{"formula": "SnGe3Si2N8", "sg": "Pm", "xc": "PBE", "lattice constant a [Å]": 7.949, "cell length b [Å]": 3.102, "unit-cell edge length c [Å]": 8.061}
{"formula": "TaNbCoAl", "sg": "F4̄3m", "case": "tungsten atom occupying a niobium lattice site, substitution level 1/8", "xc": "PBEsol", "lattice constant a [Å]": 6.202, "average distance from the impurity site to the 8 nearest atoms [Å]": 2.641, "per-atom volume change ΔV/V0 [%]": -0.347}
{"formula": "Ga₂AlN₃", "sg": "Cm", "case": "carbon atom occupying a nitrogen lattice site (site 4 of 6), 8.33% C-doped", "xc": "PBEsol", "lattice constant a [Å]": 16.57, "cell length b [Å]": 3.151, "unit-cell edge length c [Å]": 5.141, "average distance from the impurity site to the 4 nearest atoms [Å]": 1.962, "per-atom volume change ΔV/V0 [%]": 1.080}
{"formula": "LuScSi₂O₇", "sg": "C2", "xc": "PBE", "lattice constant a [Å]": 6.685, "cell length b [Å]": 8.732, "unit-cell edge length c [Å]": 4.740}
{"formula": "MgZnGe2O6", "sg": "R3", "xc": "PBEsol", "lattice constant a [Å]": 4.976, "unit-cell edge length c [Å]": 13.84}
{"formula": "Sc₆MgCdC₂", "sg": "Fm3̄m", "xc": "PBEsol", "lattice constant a [Å]": 9.090}
{"formula": "CuNi", "sg": "P4/mmm", "xc": "PBEsol", "lattice constant a [Å]": 2.484, "unit-cell edge length c [Å]": 10.51, "ρ [g cm⁻³]": 9.393, "average distance from each atom to its closest neighbor [Å]": 2.456, "minimum distance between any two atoms [Å]": 2.427}
{"formula": "AlBP₂", "sg": "P3m1", "xc": "PBE", "lattice constant a [Å]": 3.519, "unit-cell edge length c [Å]": 6.015, "ρ [g cm⁻³]": 2.568, "average distance from each atom to its closest neighbor [Å]": 2.093, "nearest-neighbor distance averaged over P atoms [Å]": 2.056}
{"formula": "Al₂GaAs₃", "sg": "I4̄m2", "xc": "PBEsol", "lattice constant a [Å]": 4.026, "unit-cell edge length c [Å]": 17.02, "ρ [g cm⁻³]": 4.195, "average distance from each atom to its closest neighbor [Å]": 2.460, "minimum distance between any two atoms [Å]": 2.458}
{"formula": "NbW2CN2", "sg": "P-6m2", "case": "Ta substituting for W, under -2.4% of biaxial strain in the (0001) plane (on the ordered crystal's own axes), 1 in 8", "xc": "PBEsol", "lattice constant a [Å]": 2.829, "unit-cell edge length c [Å]": 8.618, "average distance from the impurity site to the 6 nearest atoms [Å]": 2.180, "per-atom volume change ΔV/V0 [%]": 0.007}
{"formula": "GdCuAs₂", "sg": "P4/nmm", "xc": "PBE", "lattice constant a [Å]": 3.935, "unit-cell edge length c [Å]": 9.946, "ρ [g cm⁻³]": 7.991, "average distance from each atom to its closest neighbor [Å]": 2.695, "minimum distance between any two atoms [Å]": 2.512, "experimental value": "a = 3.917 Å (powder X-ray diffraction)"}
{"formula": "PZT 50/50", "sg": "P4mm", "xc": "r2SCAN", "lattice constant a [Å]": 5.646, "unit-cell edge length c [Å]": 4.326, "ρ [g cm⁻³]": 7.821, "average distance from each atom to its closest neighbor [Å]": 2.035, "average distance from Pb to its 4 nearest neighbors [Å]": 2.515}
{"formula": "ordered In₀.₅Ga₀.₅Te", "sg": "P2/m", "xc": "PBE", "lattice constant a [Å]": 7.412, "cell length b [Å]": 4.406, "unit-cell edge length c [Å]": 10.51}
{"formula": "Ti2WMoSi4", "sg": "Pmm2", "case": "Ge substituting for Si (next to 1 Mo, 6 Si, 4 Ti and 1 W), under +1.5% of biaxial strain in the (001) plane (on the ordered crystal's own axes), 12.5% Ge", "xc": "PBEsol", "lattice constant a [Å]": 3.095, "cell length b [Å]": 8.126, "unit-cell edge length c [Å]": 4.661, "average distance from the impurity site to the 12 nearest atoms [Å]": 2.778, "per-atom volume change ΔV/V0 [%]": 0.900}
{"formula": "selenium", "sg": "P3₁21", "case": "substitutional antimony dopant, substitution level 1/27", "xc": "PBE+D3(BJ)", "lattice constant a [Å]": 4.049, "unit-cell edge length c [Å]": 5.140, "average distance from the impurity site to the 2 nearest atoms [Å]": 2.657, "per-atom volume change ΔV/V0 [%]": -0.470}
{"formula": "ordered Sc₀.₅Al₀.₅N", "sg": "P3m1", "case": "carbon atom occupying a nitrogen lattice site (site 2 of 6), substitution level 1/18", "xc": "r2SCAN", "lattice constant a [Å]": 3.299, "unit-cell edge length c [Å]": 15.88, "average distance from the impurity site to the 4 nearest atoms [Å]": 2.070, "per-atom volume change ΔV/V0 [%]": 0.763}
{"formula": "WReO₆", "sg": "P4/mmm", "case": "vanadium atom occupying a tungsten lattice site, substitution level 1/4", "xc": "PBEsol", "lattice constant a [Å]": 5.336, "unit-cell edge length c [Å]": 3.765, "average distance from the impurity site to the 6 nearest atoms [Å]": 1.881, "per-atom volume change ΔV/V0 [%]": -1.319}
{"formula": "C15 RbBi₂", "case": "cadmium atom occupying a bismuth lattice site, 6.25% Cd-doped", "xc": "r2SCAN", "lattice constant a [Å]": 9.592, "average distance from the impurity site to the 6 nearest atoms [Å]": 3.320, "per-atom volume change ΔV/V0 [%]": -1.660}
{"formula": "Cu₂GaAlO₄", "sg": "P3̄m1", "case": "ε_biaxial = -1.2%, strain plane (0001)", "xc": "PBEsol", "lattice constant a [Å]": 2.877, "unit-cell edge length c [Å]": 11.42}
{"formula": "ordered In₀.₂₅Ga₀.₇₅As", "sg": "Amm2", "xc": "r2SCAN", "lattice constant a [Å]": 4.082, "cell length b [Å]": 8.176, "unit-cell edge length c [Å]": 11.58, "ρ [g cm⁻³]": 5.359, "average distance from each atom to its closest neighbor [Å]": 2.476, "average distance from Ga to its 4 nearest neighbors [Å]": 2.477}
{"formula": "Hf₃ZrC₂N₂", "sg": "Pm", "xc": "PBEsol", "lattice constant a [Å]": 5.593, "cell length b [Å]": 3.231, "unit-cell edge length c [Å]": 5.594}
{"formula": "H-LaBO3", "sg": "P21/m", "xc": "PBE", "lattice constant a [Å]": 4.189, "cell length b [Å]": 5.129, "unit-cell edge length c [Å]": 6.429, "ρ [g cm⁻³]": 5.009, "average distance from each atom to its closest neighbor [Å]": 1.587, "interaxial angle β in the conventional cell [°]": 108.4, "experimental value": "a = 6.348, b = 5.084, c = 4.186 Å (diffraction, on the paper's own axes), density 5.12 g/cm³ (high-temperature monoclinic, X-ray density)"}
{"formula": "chalcopyrite magnesium silicon phosphide", "case": "indium atom occupying a silicon lattice site, 25% In-doped", "xc": "PBE", "lattice constant a [Å]": 5.790, "unit-cell edge length c [Å]": 10.62, "average distance from the impurity site to the 4 nearest atoms [Å]": 2.535, "per-atom volume change ΔV/V0 [%]": 5.230}
{"formula": "Hf3Zr2S10", "sg": "C2/m", "xc": "PBE+D3(BJ)", "lattice constant a [Å]": 31.31, "cell length b [Å]": 3.618, "unit-cell edge length c [Å]": 5.737, "ρ [g cm⁻³]": 5.308, "average distance from each atom to its closest neighbor [Å]": 2.544, "interaxial angle β in the conventional cell [°]": 90.02}